Simulation summary

Ca2TaO4 [Cmce] was studied in rSCAN, where its density of states N(E) averaged over approximately E_F ± 0.4 eV equals 0.353 states/eV per atom.
Pt2GeSi [P4/mmm] (at 8 GPa) was studied in LDA (VWN), where its density of states N(E) averaged over approximately E_F ± 0.2 eV equals 0.474 states/eV per atom and its Fermi-surface average of v_F equals 6.969 10⁵ m/s.
Within DFT (PBE), cadmium(II) oxide [Fm-3m] (at 8 GPa) is found to have a computed band-gap energy of 0.00 eV. When CdO (Fm-3m) at ambient pressure is measured, the optical gap is 2.5 eV.
Within DFT (PBE), Ta6PdNi6Ga16 [Fm-3m] is found to have a formation energy from the elements of -0.23 eV per atom.
KIr4O8 [I4/m] (-3% biaxial strain in the (001) plane, other dimensions held) was studied in DFT (PBE), where its density of states N(E) averaged over approximately E_F ± 0.4 eV equals 0.499 states/eV per atom and its mean biaxial stress (tension positive) equals -7.772 GPa.
Sr2ScNbO6 [Amm2] was studied in MACE-MPA-0 (machine-learned potential), where its formation energy from the elements equals -3.19 eV per atom.
Within DFT (PBEsol), sodium metasilicate [Cmc2_1] is found to have a mean atomic volume of 12.9 Å³ per atom. When it is measured, the volume is 12.58 Å³/atom (diffraction).
Within SevenNet-l3i5 (machine-learned potential), Cu3In2AlO6 [P-3m1] is found to have a G_VRH of 41.31 GPa, a Young's modulus (Voigt–Reuss–Hill average) of 113.0 GPa, an elastic modulus C11 of 173.1 GPa, an elastic modulus C12 of 96.36 GPa, an elastic modulus C13 of 107.9 GPa and an elastic modulus C33 of 407.6 GPa.